Compound & Space group & lab value & Functional & Volume per atom [A^3/atom] \\
\hline
Nb5Ga3 & I4/mcm & volume = 16.78 Å³/atom (diffraction) & LAK & 18 \\